Calculated properties

Calculations on SmLa in R-3m (+0.75% uniaxial strain along [1-100]) with PET-OMat-S (machine-learned potential) yield a volume per atom of 35.6 A^3/atom.
Calculations on InGaAl8As10 in Cm with PET-MAD-S 1.6 (machine-learned potential) yield a volume per atom of 23.4 A^3/atom.
Calculations on KLiMn₃O₇ in Fmmm with PBE+U yield a volume per atom of 10.9 A^3/atom.
With optB88-vdW, we obtain for WTaSe2Te2 in P3m1 (at 2 GPa) a volume per atom of 23.9 A^3/atom.
Calculations on GeTe in P63/mmc with DFT (r2SCAN) yield a volume per atom of 33.4 A^3/atom. Experiment gives GeTe (Fm-3m) a volume of 27.27 Å³/atom (diffraction).
With DFT (r2SCAN), we obtain for NaPb in R-3m a volume per atom of 28.9 A^3/atom. In experiments on NaPb (I41/acd), the volume is 31.04 Å³/atom (diffraction).
With DFT (r2SCAN), we obtain for RuNiSi₄ in R-3m (at 7.5 GPa) a volume per atom of 13.4 A^3/atom.
With optB86b-vdW, we obtain for In₄PN₃ in P-43m a volume per atom of 18.0 A^3/atom.